Compound	Symmetry	System	Theory	Remark	Result	measured
Na4 Se4 Si1	Pnma, no. 62	-	r²SCAN	-	volume 26.0 Å³/atom	volume 25.83 Å³/atom (294 K, diffraction)
In1 Li3 O3	P-31c, no. 163	-	the study of doping limits (r2SCAN, against HSE06's band edges)	-	n-type doping limit below the conduction-band bottom 0.85 eV; p-type doping limit above the valence-band top 2.16 eV; lower doping limit 0.85 eV	-
Br1 I2 K3	P-3m1, no. 164	-	derived from HSE06, and from the study of self-trapping (r2SCAN, with the carrier's self-interaction removed), with any spin-orbit correction	-	computed band gap, with any spin-orbit shift, less the depth of the self-trapped hole's level 2.25 eV	-
Ir1 O1 Ti3	Cmcm, no. 63	-	r²SCAN	-	elongation of the equilibrium shape 1.1; flatness of the equilibrium shape 1.03; share of the equilibrium shape on its main form of face 24 %; mean surface energy of the equilibrium shape 2.092 J/m²; formation energy of a 5 nm particle -1.379 eV per atom; sphericity of the equilibrium shape 0.95	-
Mg1 O2 Zn1	P3m1, no. 156	-	HSE06	-	net magnetic moment 0.00 μB/atom	-
Pd1 Se2 Sn1	Pmn21, no. 31	-	r2SCAN+rVV10	-	shear modulus 32 GPa; Young's modulus 84 GPa	-
Al7 Ge8 In1 O28	P1, no. 1	-	HSE06	-	net magnetic moment 0.00 μB/atom	-
TmIn2Sn	P4/mmm	-	r²SCAN	-	volume 24.4 Å³/atom	-
Sr2Ga2O5	Pbca	interstitial Zn	the study of a defect (r2SCAN, against HSE06's band edges)	-	defect's formation energy in mid-gap, under the growth that favours it 0.75 eV; interstitial's formation energy in mid-gap, from its element 0.73 eV	-
Fe1 O6 Pd1 Sr2	I4/m, no. 87	-	r²SCAN	-	net magnetic moment 0.00 μB/atom	-
Mg2 Os1 Y3	P4/mmm, no. 123	-	r²SCAN	-	density 5.52 g/cm³; energy above competing phases 18 meV/atom; cohesive energy 4.15 eV/atom; states at Fermi level 0.46 per eV per atom	-
Cd6 Sn3 Sr2	P-62m, no. 189	-	r2SCAN+rVV10	-	formation energy -0.36 eV/atom	-
Ti3CSb	Cmcm	-	r²SCAN	-	formation energy -0.78 eV/atom	-
Mo1 O4 Zr1	P2/c, no. 13	-	HSE06	-	computed least direct gap 1.66 eV	-
Bi1 Te1 Tl3	P4/nmm, no. 129	(001) facet, slab: large	the study of adsorption in HSE06 (starting from r2SCAN's structures)	-	adsorption energy of H by HSE06 0.21 eV	-
Sb6O8S	R-3	-	HSE06	-	formation energy -1.08 eV/atom	-
Zr3Sn4Sb2	C2	(010) surface	r²SCAN	-	surface energy 1.02 J/m2	-
Cd3 Rh2 Ti3	P4/mmm, no. 123	-	r²SCAN	the magnetic order is undecided	largest atomic moment 0.75 μB; magnetisation 0.00 T; size of the spin polarisation at Fermi level 0.00 %; lead of parallel spins over the best other order -2 meV per magnetic atom	-
Mn1 Ta8	I4/mmm, no. 139	(210) facet	r²SCAN	-	surface energy 2.75 J/m2	-
La2 Pt3 Si1	R-3m, no. 166	(0001) facet	r²SCAN	-	work function 2.28 eV	-
As1 Gd1 Te1	Pnma, no. 62	-	r2SCAN+rVV10	-	volume 25.6 Å³/atom	volume 25.32 Å³/atom (153 K, diffraction)
Ni3 Zr2	Cmcm, no. 63	-	r²SCAN	-	formation energy -0.35 eV/atom	-
As4 Mo3 Ti1	Pm, no. 6	-	r²SCAN	-	elongation of the equilibrium shape 1; flatness of the equilibrium shape 1.09; mean surface energy of the equilibrium shape 1.31 J/m²; formation energy of a 5 nm particle -0.290 eV per atom; sphericity of the equilibrium shape 0.90	-
1T'-tantalum(IV) telluride	C2/m, no. 12	-	optB86b-vdW	-	density 9.17 g/cm³; energy above competing phases -40 meV/atom; states at Fermi level 0.36 per eV per atom	density 9.4 g/cm³
N1 Zn1 Zr3	Cmcm, no. 63	-	r2SCAN+rVV10	-	formation energy -1.04 eV/atom	-
Al2 Ba3 P4	Pnma, no. 62	point defect H_i	r2SCAN+rVV10, against HSE06's band edges	-	defect's deepest level, from the nearer band edge 0.60 eV; defect's donor level, below the conduction-band bottom 0.60 eV; defect's acceptor level, above the valence-band top 1.40 eV; formation energy of interstitial H⁺ at the valence-band top -0.05 eV	-
Au1 Cs1 Na2 S2	Pnnm, no. 58	-	r2SCAN+rVV10	-	net magnetic moment 0.00 μB/atom	-
pyrochlore lutetium stannate	-	neutral point defect v_O, oxygen-rich environment	r²SCAN	-	formation energy 3.85 eV	-
Fe4 Ni1	R-3m, no. 166	(01-15) facet	r²SCAN	on (01−15), nearest to Fe	barrier to splitting gaseous H2 in r2SCAN 0.01 eV	-
Mn2FeAl3	P4/mmm	(113) surface	r²SCAN	on (113), N next to Al and Mn, H to Al and Fe	energy of NH3's fragments side by side in r2SCAN -1.80 eV	-
Ca3 Ga9 Ni2	Immm, no. 71	(001) facet, without spin polarization	r2SCAN+rVV10	-	work function 3.41 eV	-
Cl7 Na1 Pb3	Cmcm, no. 63	-	HSE06	-	computed band gap 4.33 eV	-